According to r2SCAN, the (221) surface of AlTa$_{6}$Sb [Pm$\bar{3}$] has a γ$_{surf}$ of 2.1 J/m^2.

According to HSE06 with spin-orbit coupling, Pd$_{3}$SrP$_{2}$ [C2/m] has a HSE06 band gap reduction due to spin-orbit coupling of 0.00 eV.

At the r2SCAN level, Al$_{2}$CaO$_{4}$ [P2$_{1}$/m] shows a density ρ of 3.63 g/cm^3, an energy relative to competing phases of -11 meV/atom and an E$_{coh}$ of 6.27 eV per atom. In the lab, Al2CaO4 (P21/c) shows a density of 2945 kg/m³ (X-ray).

According to r2SCAN, tetragonal Mn2B [I4/mcm] has an average volume per atom of 9 Å^3/atom. Measurements on Mn2B (I4/mcm) find a volume of 9.29 Å³/atom (diffraction).

At the r2SCAN level, NiNb [R$\bar{3}$m] shows a density ρ of 8.98 g/cm^3, an energy relative to competing phases of 11 meV/atom, an E$_{coh}$ of 5.75 eV per atom and a Fermi-level density of states of 0.88 per eV per atom.

According to r²SCANh, TiNi$_{4}$GeO$_{8}$ [F$\bar{4}$3m] has a largest atomic magnetic moment of 1.69 μB, a magnetisation μ$_{0M}$ of 0.00 T and an energy gain of the FM state over the most stable alternative spin configuration of -1 meV per magnetic atom.

At the r²SCAN+rVV10 level, Pu2C3-type La$_{2}$C$_{3}$ (non-spin-polarized) shows a density ρ of 6.11 g/cm^3, an E$_{coh}$ of 6.63 eV per atom and a Fermi-level density of states of 0.466 per eV per atom. In the lab, La2C3 (I-43d) shows a density of 6.08 g/cm³.

According to r2SCAN, the (112) surface of CuHfGeAs [P4/nmm] has a γ$_{surf}$ of 1.2 J/m^2.

According to HSE06, Ca$_{6}$N$_{3}$ClF$_{2}$ [P$\bar{3}$m1] has a computed direct band gap of 3.22 eV.

At the r2SCAN level, IrCa$_{4}$O$_{6}$ [R$\bar{3}$c] shows an average volume per atom of 13 Å^3/atom. In experiments on IrCa4O6 (R-3c), the volume is 12.59 Å³/atom (293 K, diffraction).

At the r2SCAN level, the (001) surface of tetragonal Nb$_{5}$Ge$_{3}$ shows an electron work function of 3.8 eV.

At the r2SCAN level, Co$_{21}$W$_{2}$B$_{6}$ [Fm$\bar{3}$m] shows a largest atomic magnetic moment of 2.12 μB, a magnetisation μ$_{0M}$ of 1.02 T, a magnitude of the spin polarisation of the Fermi-level density of states of 43 % and an energy gain of the FM state over the most stable alternative spin configuration of 19 meV per magnetic atom.

At the HSE06 level, Cu2BeSiTe4 [I-42m] shows a computed bandgap of 0.8 eV.

At the r2SCAN level, Zn$_{3}$Th [P6$_{3}$/mmc] shows a density ρ of 8.94 g/cm^3, an E$_{coh}$ of 2.87 eV per atom and a Fermi-level density of states of 0.561 per eV per atom.

At the HSE06 level, SnBaS$_{3}$ [Pnma] shows a formation energy per atom of -1.2 eV per atom.

At the r²SCAN+rVV10 level, 1T-GeS$_{2}$ [P$\bar{3}$m1] shows a layer exfoliation energy of 17.4 meV/Å^2.